{"formula": "GaCuF4", "sg": "Cmmm", "case": "lattice parameters set to CuInF4 values", "xc": "PBEsol", "remark": "doubtful", "average nearest-neighbour interatomic distance [angstrom]": 2.027, "average distance from the Ga site to its 6 nearest neighbors [angstrom]": 2.024}
{"formula": "ZrGeSi2O8", "sg": "C2", "xc": "PBE", "electron band mass [mₑ]": 0.69}
{"formula": "lead metastannate", "sg": "Amm2", "xc": "PBEsol", "theoretical energy band gap [eV]": 0.80, "measured": "PbSnO3 (Fd-3m): band gap 2.8 eV (powder, UV-vis diffuse reflectance)"}
{"formula": "SnMnNP", "sg": "P3m1", "case": "uniaxially strained by +0.5% along [1-100]", "xc": "PBEsol", "magnetization M [μ_B/atom]": 0.48}
{"formula": "MgZn2O3", "sg": "P21/m", "xc": "PBE", "theoretical energy band gap [eV]": 1.71, "measured": "MgZn2O3 (alloy, P63mc): band gap 3.99 eV (film, optical transmission)"}
{"formula": "HgKRbO2", "sg": "I4mm", "case": "uniaxially strained by -1.2% along [001]", "xc": "PBE", "lowest optical phonon frequency at Γ (imaginary shown as negative) [1/cm]": 60.25, "average electronic part of the relative permittivity": 3.025, "mean long-wavelength refractive index": 1.739, "refractive index difference n_e − n_o": 0.236}
{"formula": "GaInBi2O6", "sg": "P-6m2", "xc": "SevenNet-0 (machine-learned potential)", "volume [Å³/atom]": 14.8}
{"formula": "SnTiSr2O6", "sg": "P4/mmm", "xc": "PBE", "unit-cell parameter a [angstrom]": 4.031, "unit-cell parameter c [angstrom]": 8.024, "theoretical density [g/cc]": 5.576, "average nearest-neighbour interatomic distance [angstrom]": 2.144}
{"formula": "ordered Ge0.625Si0.375", "sg": "P3m1", "case": "+1.5% equibiaxial strain in (0001)", "xc": "PBEsol", "remark": "doubtful: the gap is so narrow that the bands may be crossed or inverted", "theoretical energy band gap [eV]": 0.06}
{"formula": "Ge4SSeTe2", "sg": "Pm", "case": "-1% equibiaxial strain in (010)", "xc": "HSE06", "theoretical direct gap E_g,dir [eV]": 0.505}
{"formula": "PbPSe3", "case": "two-dimensional structure", "xc": "HSE06@PBE", "theoretical energy band gap [eV]": 2.15}
{"formula": "NiCuAl", "sg": "P3m1", "xc": "LDA (VWN)", "near-Fermi-level density of states (DOS, window half-width ≈ 0.2 eV) [states/eV per atom]": 0.518, "mean Fermi velocity ⟨v_F⟩ [10⁵ m/s]": 5.015}
{"formula": "rhombohedral chromium(III) selenide", "xc": "PBE", "unit-cell parameter a [angstrom]": 6.344, "unit-cell parameter c [angstrom]": 17.62, "theoretical density [g/cc]": 5.531, "average nearest-neighbour interatomic distance [angstrom]": 2.523, "shortest Cr–neighbor distance in the first coordination shell [angstrom]": 2.518, "longest center-to-vertex distance in the Cr coordination polyhedron [angstrom]": 2.571, "measured": "a = 6.25, c = 17.28 Å (diffraction); Cr2Se3 (M (monoclinic, I2/m), C2/m): density 5.8 g/cm³"}
{"formula": "MoRuN2", "sg": "P3m1", "xc": "PET-OMat-S (machine-learned potential)", "c44 [GPa]": 26.90, "Poisson's ratio from the Hill-averaged bulk and shear moduli": 0.458, "longitudinal sound speed in the polycrystalline material [km s⁻¹]": 5.926, "polycrystalline transverse sound velocity [km s⁻¹]": 1.658, "Debye temperature (elastic) [K]": 245.9}
{"formula": "FePd", "sg": "Pm-3m", "xc": "PET-OMat-S (machine-learned potential)", "remark": "not the ground state", "c11 [GPa]": 80.65, "c12 [GPa]": 191.7, "c44 [GPa]": 77.24}
{"formula": "ordered Ga0.4Al0.6Sb", "sg": "C2", "xc": "LDA", "theoretical direct gap E_g,dir [eV]": 1.054}
{"formula": "ordered CdSe0.75Te0.25", "sg": "P3m1", "case": "uniaxial [0001] strain of +3%, laterally clamped", "xc": "r2SCAN", "elastic strain energy [meV atom⁻¹]": 6.467, "applied uniaxial stress (σ > 0 for tension) [GPa]": 2.248}
{"formula": "ordered Si0.25Ge0.75C", "sg": "P-43m", "case": "+1.5% equibiaxial strain in (111)", "xc": "LDA", "elastic strain energy [meV atom⁻¹]": 8.073, "mean in-plane stress σ_∥ (positive = tensile) [GPa]": 7.564}
{"formula": "alpha-quartz-type aluminum phosphate", "xc": "PBEsol", "remark": "doubtful", "hole conductivity effective mass (directional harmonic mean) [mₑ]": 3.711}
{"formula": "ZrHf2SiO8", "sg": "P2", "case": "lattice parameters set to Hf2ZrTiO8 values", "xc": "PBE+U", "remark": "doubtful", "hole conductivity effective mass (directional harmonic mean) [mₑ]": 4.059}
{"formula": "Rh2Al", "sg": "I4/mmm", "xc": "r2SCAN", "volume [Å³/atom]": 13.5}
{"formula": "CaPbHf2O6", "sg": "P4/mmm", "xc": "PBE", "remark": "doubtful", "hole conductivity effective mass (directional harmonic mean) [mₑ]": 1.877}
{"formula": "spinel Sc2ZnO4", "xc": "SevenNet-l3i5 (machine-learned potential)", "heat of formation [eV/atom]": -2.91}
{"formula": "HTaS3", "sg": "R3m", "case": "pressurized to 2 GPa", "xc": "r2SCAN", "near-Fermi-level density of states (DOS, window half-width ≈ 0.2 eV) [states/eV per atom]": 0.370}